Simulation summary

At the r2SCAN level, KHSiO3 in Cmce shows an average volume per atom of 13.0 Å3/atom. Measurements on it find a volume of 13.10 Å³/atom (diffraction).
According to r2SCAN+rVV10, Cs2AgBiCl6 double perovskite in Fm-3m has an average volume per atom of 30.8 Å3/atom. When it is measured, the volume is 31.43 Å³/atom (293 K, diffraction).
At the r2SCAN level, LaCu3O4 in Pm-3n shows an average volume per atom of 11.9 Å3/atom.
At the r2SCAN level, RbBa2(N3)5 in P2/c shows an average volume per atom of 16.0 Å3/atom.
At the r2SCAN+rVV10 level, BiIn2GaS6 in P21/m shows an average volume per atom of 23.3 Å3/atom.
At the r2SCAN level, TaLi4N3 in Ibca shows an average volume per atom of 10.4 Å3/atom. In the lab, it shows a volume of 10.57 Å³/atom (diffraction).
According to r2SCAN+rVV10, germanium(IV) sulfate in C2/c has an average volume per atom of 12.8 Å3/atom.
According to r2SCAN, SnHfF6 in Fm-3m has an average volume per atom of 21.3 Å3/atom.
At the r2SCAN level, KPuO2(CO3) in P63/mmc shows an average volume per atom of 13.9 Å3/atom. Measurements on KPuO2(CO3) (P63/mmc) find a volume of 13.78 Å³/atom (diffraction).
According to r2SCAN+rVV10, elpasolite cesium sodium lanthanum chloride has an average volume per atom of 32.3 Å3/atom.
At the r2SCAN level, RuZnO4 in P2/c shows an average volume per atom of 10.6 Å3/atom.
At the r2SCAN+U level, Ca3Co2O6 in C2/c shows an average volume per atom of 11.2 Å3/atom.